Calculated properties

[r2SCAN+U] rhodonite (MnSiO₃), evaluated at temperature T = 600 K: κL along a = 1.4 W/m-K, lattice thermal conductivity κl in the b direction = 1.5 W/m-K, lattice part of the thermal conductivity along c = 1.7 W/m-K
[r2SCAN+rVV10] SiSe2 [I-42d], at 300 K: phonon thermal conductivity (κph) = 6.8 W/m-K, phonon thermal conductivity of the isotopically pure crystal = 7.1 W/m-K, polycrystalline lattice thermal conductivity (100 nm grain size) = 4.5 W/m-K, lattice contribution to the thermal diffusivity = 4.7 mm²/s, isochoric heat capacity per unit volume = 1.44 MJ/(m³ K), anharmonic phonon linewidth as a percentage of phonon frequency (weighted by heat capacity) = 0.66
[r2SCAN+U] Zn2Fe3CrO8 [R-3m], at 600 K: κL along a = 9.7 W/m-K, lattice thermal conductivity κl in the b direction = 9.7 W/m-K, lattice part of the thermal conductivity along c = 10 W/m-K
[r2SCAN+rVV10] In2S5 [Cc], at 300 K: phonon thermal conductivity (κph) = 0.77 W/m-K, phonon thermal conductivity of the isotopically pure crystal = 0.77 W/m-K, polycrystalline lattice thermal conductivity (100 nm grain size) = 0.69 W/m-K, lattice contribution to the thermal diffusivity = 0.49 mm²/s, isochoric heat capacity per unit volume = 1.59 MJ/(m³ K), anharmonic phonon linewidth as a percentage of phonon frequency (weighted by heat capacity) = 4.6
[r²SCAN] Ca₆SeS₅ [C2/m, monoclinic], evaluated at temperature T = 300 K: κL along a = 10 W/m-K, lattice thermal conductivity κl in the b direction = 10 W/m-K, lattice part of the thermal conductivity along c = 11 W/m-K
[r2SCAN+rVV10] Mn₂Se₃S [Pm, monoclinic], evaluated at temperature T = 300 K (remark: metallic, and in good metals electrons carry most of the heat; the lattice part leaves out scattering by electrons, so may be too high): phonon thermal conductivity (κph) = 15 W/m-K, phonon thermal conductivity of the isotopically pure crystal = 16 W/m-K, polycrystalline lattice thermal conductivity (100 nm grain size) = 9.5 W/m-K, lattice contribution to the thermal diffusivity = 8.1 mm²/s, isochoric heat capacity per unit volume = 1.90 MJ/(m³ K), anharmonic phonon linewidth as a percentage of phonon frequency (weighted by heat capacity) = 0.51
[r²SCAN] Li₂PtO₃ [C2/m, monoclinic], evaluated at temperature T = 300 K: κL along a = 5.1 W/m-K, lattice thermal conductivity κl in the b direction = 4.9 W/m-K, lattice part of the thermal conductivity along c = 3.3 W/m-K
[r²SCAN] RbV₅S₈ [Cm, monoclinic], evaluated at temperature T = 300 K: phonon thermal conductivity (κph) = 4.3 W/m-K, phonon thermal conductivity of the isotopically pure crystal = 4.3 W/m-K, polycrystalline lattice thermal conductivity (100 nm grain size) = 2.9 W/m-K, lattice contribution to the thermal diffusivity = 2.2 mm²/s, isochoric heat capacity per unit volume = 1.99 MJ/(m³ K), anharmonic phonon linewidth as a percentage of phonon frequency (weighted by heat capacity) = 1.3
[r²SCAN] Ba2SrO3 [Fddd], at 300 K: phonon thermal conductivity (κph) = 2.3 W/m-K, phonon thermal conductivity of the isotopically pure crystal = 2.3 W/m-K, polycrystalline lattice thermal conductivity (100 nm grain size) = 1.7 W/m-K, lattice contribution to the thermal diffusivity = 1.2 mm²/s, isochoric heat capacity per unit volume = 1.93 MJ/(m³ K), anharmonic phonon linewidth as a percentage of phonon frequency (weighted by heat capacity) = 6.5
[r2SCAN+U] BaCo₂Sn₂O₇ [C2/m, monoclinic], evaluated at temperature T = 300 K: κL along a = 4.2 W/m-K, lattice thermal conductivity κl in the b direction = 4.0 W/m-K, lattice part of the thermal conductivity along c = 3.0 W/m-K
[r2SCAN+rVV10] Ba₂GeAs₂ [P2₁/c, monoclinic], evaluated at temperature T = 600 K: phonon thermal conductivity (κph) = 0.94 W/m-K, phonon thermal conductivity of the isotopically pure crystal = 0.94 W/m-K, polycrystalline lattice thermal conductivity (100 nm grain size) = 0.78 W/m-K, lattice contribution to the thermal diffusivity = 0.71 mm²/s, isochoric heat capacity per unit volume = 1.32 MJ/(m³ K), anharmonic phonon linewidth as a percentage of phonon frequency (weighted by heat capacity) = 3.2
[r²SCAN] NaBe4SbO7 [P63mc], at 600 K: phonon thermal conductivity (κph) = 6.7 W/m-K, phonon thermal conductivity of the isotopically pure crystal = 6.8 W/m-K, polycrystalline lattice thermal conductivity (100 nm grain size) = 5.1 W/m-K, lattice contribution to the thermal diffusivity = 1.6 mm²/s, isochoric heat capacity per unit volume = 4.10 MJ/(m³ K), anharmonic phonon linewidth as a percentage of phonon frequency (weighted by heat capacity) = 3.6
[r²SCAN] Ba₄Nb₂WO₁₂ [R3m, rhombohedral], evaluated at temperature T = 300 K: phonon thermal conductivity (κph) = 2.1 W/m-K, phonon thermal conductivity of the isotopically pure crystal = 2.1 W/m-K, polycrystalline lattice thermal conductivity (100 nm grain size) = 1.8 W/m-K, lattice contribution to the thermal diffusivity = 0.92 mm²/s, isochoric heat capacity per unit volume = 2.33 MJ/(m³ K), anharmonic phonon linewidth as a percentage of phonon frequency (weighted by heat capacity) = 3.4
[r²SCAN] Mg₂RhIrO₈ [Cmmm, orthorhombic], evaluated at temperature T = 300 K: κL along a = 17 W/m-K, lattice thermal conductivity κl in the b direction = 12 W/m-K, lattice part of the thermal conductivity along c = 45 W/m-K
[r²SCAN] Hf₃N₄ [C2/m, monoclinic], evaluated at temperature T = 600 K: phonon thermal conductivity (κph) = 6.0 W/m-K, phonon thermal conductivity of the isotopically pure crystal = 6.1 W/m-K, polycrystalline lattice thermal conductivity (100 nm grain size) = 4.6 W/m-K, lattice contribution to the thermal diffusivity = 2.1 mm²/s, isochoric heat capacity per unit volume = 2.91 MJ/(m³ K), anharmonic phonon linewidth as a percentage of phonon frequency (weighted by heat capacity) = 3.4
[r²SCAN] scheelite-type YVO₄, evaluated at temperature T = 300 K: κL along a = 8.0 W/m-K, lattice thermal conductivity κl in the b direction = 8.0 W/m-K, lattice part of the thermal conductivity along c = 6.4 W/m-K [experiment: YVO4 (I41/amd): thermal conductivity = 8.9 W/(m K) (in the basal plane, 295 K, quasi-one-dimensional flash method), thermal conductivity = 12.1 W/(m K) (along c, 295 K, quasi-one-dimensional flash method)]